Computed values

## BaCaCuAl [R3m]
PET-OMat-S (machine-learned potential) results
remark: without LO-TO splitting
top zone-centre optical mode: 242 1/cm

## La4Hg3Zn [P4/mmm], external pressure of 8 GPa
HSE results
remark: without LO-TO splitting
top zone-centre optical mode: 144 1/cm

## Ta3B2S [P63/mmc]
GGA-PBEsol results
remark: without LO-TO splitting
top zone-centre optical mode: 678 1/cm

## Cu2SnTe3 [Imm2], under biaxial strain of +1.6% in the (001) plane, other dimensions fixed
PET-MAD-S 1.6 (machine-learned potential) results
remark: without LO-TO splitting
top zone-centre optical mode: 177 1/cm

## NaBiW2O8 [I-4]
PET-OMAD-S (machine-learned potential) results
remark: without LO-TO splitting
top zone-centre optical mode: 889 1/cm
lab value: NaBiW2O8 (alloy, I41/a): highest zone-centre phonon 910 cm⁻¹ (Raman)

## Mg6Hf2ZrIn3 [C2/m], external pressure of 4 GPa
r²SCAN results
remark: without LO-TO splitting
top zone-centre optical mode: 313 1/cm

## NbW [Fd-3m]
LDA results
remark: without LO-TO splitting
top zone-centre optical mode: 260 1/cm

## CO2 [P42/mnm], external pressure of 2 GPa
LDA results
remark: without LO-TO splitting
top zone-centre optical mode: 2392 1/cm
lab value: CO2 (alpha-CO2 (cubic), Pa-3): highest zone-centre phonon 2344 cm⁻¹ (film, 65 K, infrared transmission spectroscopy)

## Hg4S3Te [P-4m2]
Stillinger-Weber (force field) results
remark: without LO-TO splitting
top zone-centre optical mode: 344 1/cm

## SnPb5Te6 [P-31m]
optPBE-vdW results
remark: without LO-TO splitting
top zone-centre optical mode: 104 1/cm

## HfNb2Mn [Immm]
r²SCAN results
remark: without LO-TO splitting
top zone-centre optical mode: 247 1/cm

## CsAlSi [P-6m2]
r²SCAN results
remark: without LO-TO splitting
top zone-centre optical mode: 434 1/cm

## Ba2LuO3Cl [P4/nmm]
GGA-PBEsol results
remark: without LO-TO splitting
top zone-centre optical mode: 580 1/cm

## CsKS [P4/nmm]
GGA-PBEsol results
remark: without LO-TO splitting
top zone-centre optical mode: 187 1/cm

## TiIr2Au [P4/mmm]
PET-OMAD-S (machine-learned potential) results
remark: without LO-TO splitting
top zone-centre optical mode: 200 1/cm

## RePd2PtO6 [Cmmm]
PET-OMat-S (machine-learned potential) results
remark: doubtful: it relaxed to a cell whose proportions differ from the given one's by over 8%; without LO-TO splitting
top zone-centre optical mode: 585 1/cm

## Ga5P3As2 [Cm]
GGA-PBEsol results
remark: without LO-TO splitting
top zone-centre optical mode: 367 1/cm

## KLi2VO4 [I-42m]
AM05 results
remark: without LO-TO splitting
top zone-centre optical mode: 817 1/cm

## LaInS2 [Amm2]
LDA results
remark: without LO-TO splitting
top zone-centre optical mode: 290 1/cm

## La3CuSnSe7 [P63], (0001)-plane biaxial strain: +2.4%
GGA-PBEsol results
remark: without LO-TO splitting
top zone-centre optical mode: 260 1/cm

## HfFe5 [F-43m], at 2.5 GPa
PET-OMat-S (machine-learned potential) results
remark: without LO-TO splitting
top zone-centre optical mode: 398 1/cm

## Nb5Ni [Cmmm], +2% biaxial strain in the (001) plane
MACE-MPA-0 (machine-learned potential) results
remark: without LO-TO splitting
top zone-centre optical mode: 204 1/cm

## Cs3TeO4Cl [P-43m]
MACE-MPA-0 (machine-learned potential) results
remark: without LO-TO splitting
top zone-centre optical mode: 714 1/cm

## Ti2Ru3Ni [R-3m]
GGA-PBEsol results
remark: without LO-TO splitting
top zone-centre optical mode: 364 1/cm

## TiSnPtS6 [P3m1], +5.4% shear, axes [1-100] and [11-20]
rVV10 results
remark: doubtful: the cells may differ in a second way, such as a distortion that only some of them made, so their differences needn't come from the stated change; without LO-TO splitting
top zone-centre optical mode: 351 1/cm

## MnMoN2 [P63/mmc]
HSE results
remark: not the ground state; without LO-TO splitting
top zone-centre optical mode: 743 1/cm

## TiCo3B [Pm-3m], keeping the ZrCo3B lattice
MACE-MPA-0 (machine-learned potential) results
remark: without LO-TO splitting
top zone-centre optical mode: 623 1/cm

## HfZr2Au [P4/mmm]
r²SCAN results
remark: without LO-TO splitting
top zone-centre optical mode: 172 1/cm

## MgCdZn2O4 [I-4m2]
MACE-MPA-0 (machine-learned potential) results
remark: without LO-TO splitting
top zone-centre optical mode: 475 1/cm

## NaAg2InCl6 [R3]
r2SCAN+D3(BJ) results
remark: without LO-TO splitting
top zone-centre optical mode: 279 1/cm

## HfSnO4 [Cmmm]
GGA-PBEsol results
remark: without LO-TO splitting
top zone-centre optical mode: 755 1/cm

## LiCu2BiS4 [I-42m], (001)-plane biaxial strain: +1.5%
PET-MAD-S 1.6 (machine-learned potential) results
remark: without LO-TO splitting
top zone-centre optical mode: 369 1/cm